Zr3Co [Cmcm, no. 63] (under +1.5% shear between [010] and [001]) was studied in r2SCAN+SOC, where its density of states within about 0.2 eV of the Fermi level equals 1.169 states/eV per atom. Sc3Bi2S [Immm, no. 71] was studied in r2SCAN, where its density of states within about 0.2 eV of the Fermi level equals 0.409 states/eV per atom. Within PBEsol, MnCu [P4/mmm, no. 123] is found to have a volume of 11.7 Å³/atom. Within LDA, CsRb3Sb2F10 [Amm2, no. 38] is found to have an energy of formation of -2.73 eV/atom. InCuHgSiS4 [I-4, no. 82] was studied in PET-MAD-S 1.6 (machine-learned potential), where its energy of formation equals -0.41 eV/atom. corundum divanadium trioxide [R-3c, no. 167] (-1% (10-10) biaxial strain) was studied in MACE-MPA-0 (machine-learned potential), where its volume equals 10.6 Å³/atom. In experiments on unstrained V2O3 (R-3c), the volume is 9.88 Å³/atom (diffraction). wurtzite indium monophosphide [P6_3mc, no. 186] was studied in GFN1-xTB (tight binding) (remark: without LO-TO splitting), where its top optical phonon equals 336 cm-1. Measurements on InP (zinc blende (B3), F-43m) find a highest zone-centre phonon of 306.9 cm⁻¹ (confocal micro-Raman). Within PBEsol, HfTiGe2O8 [I-4] is found to have a volume of 9.8 Å³/atom.